When zinc-blende InSb (space group F-43m) (at 4 GPa) is calculated with PBEsol0, the calculated VBM–CBM gap is 1.27 eV. In the lab, InSb (sphalerite, F-43m) at ambient pressure shows a band gap of 0.18 eV (at Γ).

When VMoN2 (space group No. 44) is calculated with GGA-PBEsol, the softest optical mode frequency at q = 0 (negative if unstable) is 273.0 cm-1, the e-ph coupling constant is 0.355 and the 300 K electron mean free path is 7.804 nm.

When ScGaAl2N4 (space group No. 82) is calculated with GGA-PBEsol, the V/N is 11.6 A^3/atom.

When Ga2AlN3 (space group No. 119) is calculated with PBEsol on HSE06 bands with spin–orbit coupling, the directionally averaged electron mobility at 300 K is 1242 cm² V⁻¹ s⁻¹, the μ_n (⊥ c, T = 300 K) is 1243 cm² V⁻¹ s⁻¹, the electron mobility μ_e in the c direction at 300 K is 1240 cm² V⁻¹ s⁻¹, the one-third of the trace of the hole mobility tensor at 300 K is 70.60 cm² V⁻¹ s⁻¹, the hole drift mobility μ_p (⊥ c, T = 300 K) is 74.74 cm² V⁻¹ s⁻¹ and the hole mobility along the c axis at 300 K is 62.30 cm² V⁻¹ s⁻¹.

When RuIr (space group P4/mmm) is calculated with GGA-PBEsol, the theoretical density is 17.80 g/cm³, the mean NN distance is 2.681 Å, the lattice parameter along the a axis is 2.681 Å, the unit cell dimension c is 3.804 Å and the ⟨d⟩ from the Ru site to its 12 NNs is 2.684 Å.

When KF (space group Fm-3m) (+3% biaxial strain in the (001) plane) is calculated with PW91, the strain-induced change in total energy is 7.129 meV per atom and the mean biaxial stress (tension positive) is 1.750 GPa.

When Janus SnSSe (space group No. 156) ((0001) in-plane biaxial strain of +1%) is calculated with PBE+D3(BJ), the calculated minimum direct band gap is 0.951 eV.

We ran PBEsol on HSE06 bands with spin–orbit coupling on 2H-SiC (space group No. 186) (under 5 GPa) (remark: doubtful) and found that its μ_n (⊥ c, T = 300 K) is 1362 cm² V⁻¹ s⁻¹. In the lab, SiC (6H, P63mc) at ambient pressure shows an electron mobility of 400 cm²/(V s) (in the basal plane).

When MgZnSe2 (space group P3m1) is calculated with GGA-PBE, the electron effective mass m* is 0.14 m₀.

We ran GFN1-xTB (tight binding) on SnSi5 (space group I-4m2) and found that its softest optical mode frequency at q = 0 (negative if unstable) is 66.49 cm-1.

We ran GLLB-SC on zinc-blende BeS (space group F-43m) and found that its electron effective mass m* is 0.37 m₀.

We ran GGA-PBEsol on rock salt LiI ((001) in-plane biaxial strain of +0.75%) and found that its V/N is 26.0 A^3/atom. In the lab, unstrained LiI (Fm-3m) shows a volume of 27.00 Å³/atom (diffraction).

When Al4Sb3As (space group No. 215) is calculated with MS2 (remark: doubtful: it includes the strain energy of another functional's geometry), the mixing energy relative to AlAs and AlSb in the F-43m structure is 25.22 meV per atom.

We ran GGA-PBEsol on TlBiTe2 (space group No. 12) and found that its lattice parameter along the a axis is 7.796 Å, its cell length b is 4.501 Å, its unit cell dimension c is 8.125 Å, its theoretical density is 8.221 g/cm³, its mean NN distance is 3.188 Å and its average distance d_avg from Te to the 6 nearest atoms is 3.236 Å. In the lab, TlBiTe2 (R-3m) shows a density of 8.06 g/cm³.

We ran GGA-PBE on NaI (space group Fm-3m) and found that its reciprocal of the direction-averaged inverse hole effective mass is 0.814 m₀, its Hill shear modulus is 8.35 GPa, its Hill Young's modulus E_H is 21.17 GPa, its second-order elastic constant C11 is 29.67 GPa and its second-order elastic constant C12 is 7.92 GPa. When NaI (Fm-3m) is measured, the shear modulus is 8.4 GPa, the Young's modulus is 22 GPa, the C11 is 30.07 GPa (cubic, single crystal, 300 K) and the C12 is 9.12 GPa (single crystal, 300 K).

When AlBP2 (space group No. 156) ((11-20) in-plane biaxial strain of +1%) is calculated with PBEsol on HSE06 bands with spin–orbit coupling, the directionally averaged electron mobility at 300 K is 686.9 cm² V⁻¹ s⁻¹, the mean mobility of electrons parallel to the strained plane at T = 300 K is 780.4 cm² V⁻¹ s⁻¹, the electron mobility μ_⊥ (perpendicular to the strained plane, T = 300 K) is 499.9 cm² V⁻¹ s⁻¹, the one-third of the trace of the hole mobility tensor at 300 K is 362.1 cm² V⁻¹ s⁻¹, the average hole mobility in the strained plane at 300 K is 187.5 cm² V⁻¹ s⁻¹ and the 300 K hole mobility in the direction normal to the strained plane is 711.3 cm² V⁻¹ s⁻¹.